Simulation summary

crystal  space group  system  measured  functional  remark  calculated band gap [eV]
ZrAl<sub>2</sub>CaO<sub>6</sub>  R32, no. 155  -  -  HSE06@PBE  -  5.60
lithium gallium selenide (LiGaSe<sub>2</sub>)  R3m, no. 160  shear strain of +3.6% between the [1-100] and [0001] directions  unstrained LiGaSe2 (Pna21): band gap = 3.65 eV (single crystal, 298 K)  AM05  -  0.00
delta-tungsten mononitride  -  constrained to the WC lattice  -  GGA-PBEsol  -  0.00
ordered Mg<sub>0.2</sub>Zn<sub>0.8</sub>O  C2/m, no. 12  +0.75% uniaxial strain parallel to [001]  Mg0.2Zn0.8O (wurtzite, P63mc): band gap = 3.58 eV (film, 300 K, UV-Vis transmittance and reflectance)  HSE06@PBE  -  3.20
Hf<sub>2</sub>FeKO<sub>6</sub>  Amm2, no. 38  -  -  HSE06 hybrid DFT  not the ground state  2.77
SnSi<sub>6</sub>C<sub>7</sub>  R3m, no. 160  +1.5% uniaxial strain parallel to [11-20]  -  GGA-PBE  -  0.58
Ga<sub>3</sub>P<sub>2</sub>As  P-4m2, no. 115  +2.25% uniaxial strain parallel to [100]  -  PBE0@PBE  -  2.47
sodium hexachloroniobate (NaNbCl<sub>6</sub>)  -  nanosheet, isotropic in-plane strain of +3%  -  GGA-PBEsol  -  2.36
BiAgLi<sub>2</sub>  F-43m, no. 216  uniaxial [001] strain of +1.5%, laterally clamped  -  r²SCAN+D4  -  0.00
cuprite cuprous oxide  -  6 GPa  Cu2O (Pn-3m) at ambient pressure: band gap = 2.17 eV (0 K, direct)  DFT-LDA  -  0.64
PbZrBa<sub>2</sub>O<sub>6</sub>  Fm-3m, no. 225  -  -  HSE06@PBE  -  3.57
ZnMg<sub>2</sub>O<sub>3</sub>  I4/mmm, no. 139  (001) plane strained biaxially by -1.6%  -  PBE0@PBE  -  5.08
AlFeLa<sub>2</sub>O<sub>6</sub>  P4/mmm, no. 123  -  -  TPSS  -  0.00
ordered Ge<sub>0.625</sub>Si<sub>0.375</sub>  P3m1, no. 156  -  -  HSE06 hybrid DFT  -  0.97
Sn<sub>3</sub>TiS<sub>7</sub>Se  P3m1, no. 156  -3% uniaxial strain parallel to [11-20]  -  HSE06 hybrid DFT  -  0.56
Zn2As3I  C2/c  +1.5% uniaxial strain along [010], other dimensions held  -  PBE+D3  -  0.90
Cr3GeO8  Pmmm  on the lattice of Cr3SiO8  -  MS2  -  0.00
TiZrSr<sub>2</sub>O<sub>6</sub>  Fm-3m, no. 225  -  -  HSEsol  -  3.81
ordered Hf<sub>0.75</sub>Zr<sub>0.25</sub>Se<sub>2</sub>  C2/m, no. 12  (100) plane strained biaxially by +2%  -  HSE06 hybrid DFT  -  1.17
RbCaF3  Pm-3m  -  band gap = 10.9 eV  GW (G₀W₀@PBE)  -  10.06
stannous sulfate (SnSO<sub>4</sub>)  -  nanosheet, isotropic in-plane strain of +0.5%  -  GGA-PBEsol  -  4.40
ordered Sn<sub>0.5</sub>Si<sub>0.5</sub>O<sub>2</sub>  Cmmm, no. 65  +1% uniaxial strain parallel to [100]  -  GW (G₀W₀@LDA)  -  3.74
Ga<sub>2</sub>Fe<sub>6</sub>C  P4/mmm, no. 123  -  -  LDA (VWN)  -  0.00
antifluorite magnesium plumbide  -  (001) plane strained biaxially by +1.5%, remaining dimensions unchanged  -  GGA-PBEsol  -  0.00
TaTiO4  Cmmm  +1.5% biaxial strain in the (100) plane, other dimensions held  -  GGA-PBE  -  0.00
CdGeSb₂Se₅  #156  (0001) biaxial strain, ε = +1%  -  GGA-PBE  -  0.19
PtCo<sub>3</sub>Fe<sub>4</sub>  P4/mmm, no. 123  (100) plane strained biaxially by +1%  -  GGA-PBE  -  0.00
GeSSe  -  nanosheet  -  rev-vdW-DF2  doubtful: the gap is so narrow that the bands may be crossed or inverted  0.07
hafnium diselenide (HfSe<sub>2</sub>)  P-3m1, no. 164  constrained to the HfS<sub>2</sub> lattice  unstrained HfSe2 (CdI2-type layered hexagonal, P-3m1): band gap = 1.22 eV (single crystal, 300 K, optical absorption)  rev-vdW-DF2  -  0.00
MoSnS<sub>4</sub>  Cm, no. 8  -  -  PBE+D3(BJ)  -  0.00
Mg4CdZnO6  P2/m  at 4 GPa  -  PBEsol+D3  -  2.55
Be3MnAu3Hg  R3  +3% biaxial strain in the (0001) plane, other dimensions held  -  GGA-PBEsol  -  0.00